formula & symmetry & system & functional & remark & calculated widest band gap in the vicinity of the Fermi level [eV] & calculated energy of the lowest unoccupied state relative to the highest occupied state [eV] & expt. \\
\hline
cubic antiperovskite Na3OBr & - & S_Br center, 25% S substitution & DFT-LDA & - & 1.974 & 0.000 & - \\
KInS2 & #166 & In_K⁰ center, 28-atom supercell & PBE0@PBE & - & 2.802 & 2.802 & - \\
GeBi3SbSe7 & P3m1 & - & r²SCAN0 & - & 1.475 & 1.475 & - \\
TiSiC2 & #156 & vanadium atom occupying a titanium lattice site (site 1 of 3), 1-in-9 replacement & DFT (PBEsol) & - & 0.693 & 0.000 & - \\
HfTiO4 & I-4m2 & Pd substituting for Ti, 1 in 5 & r²SCAN+D3(BJ) & - & 1.742 & 1.742 & HfTiO4 (orthorhombic, Pbcn): optical gap 3.42 eV (nanostructure, nanocrystalline sputtered film, allowed indirect transition, optical transmission) \\
pyrite-type ZnSe2 & - & Cl_Se center, 1-in-16 replacement & DFT (PBE) & - & 0.796 & 0.000 & - \\
TiSi5C6 & #156 & - & HSE06 hybrid DFT & - & 1.811 & 1.811 & - \\
tausonite (SrTiO3) & - & - & DFT (PBE) & - & 1.857 & 1.857 & band gap 3.2 eV (bulk) \\
CaMoO4 & I41/a & - & PBEsol0 & - & 5.599 & 5.599 & band gap 3.79 eV (tetragonal scheelite, powder, UV-vis diffuse reflectance) \\
rock-salt ZnO & - & - & PBE+D3 & - & 1.145 & 1.145 & ZnO (P63mc): band gap 3.2 eV (300 K) \\
Na2GeO3 & #8 & Al_Ge center, 1-in-6 replacement & DFT (PBE) & - & 2.999 & 0.093 & - \\
ordered Al0.25Ga0.75P & #111 & Si_Ga center (site 1 of 2), 8.33% Si doping, +2.4% biaxial strain in the (001) plane & DFT (PBEsol) & - & 0.992 & 0.000 & - \\
ordered W0.5Mo0.5SSe & #156 & In_Mo center, 1-in-4 replacement & PBE+D3(BJ) & doubtful: the moment doesn't fit the electron count, so bands are partly filled on this k-mesh & 0.296 & 0.000 & W0.5Mo0.5SSe (alloy, P63/mmc): optical gap 1.74 eV (nanostructure, UV-Vis absorbance) \\
MgCd2Zn3O6 & #21 & - & DFT (PBE) & - & 0.552 & 0.552 & - \\
CdS & #119 & ε_biaxial = +2%, strain plane (001) & HSE06 hybrid DFT & - & 1.928 & 1.928 & unstrained CdS (P63mc): band gap 2.45 eV (298 K) \\
Na4Br3Cl & P4/mmm & neutral Xe interstitial, under +1% of biaxial strain in the (001) plane, 32-atom cell & HSE06@PBE & - & 4.910 & 4.910 & - \\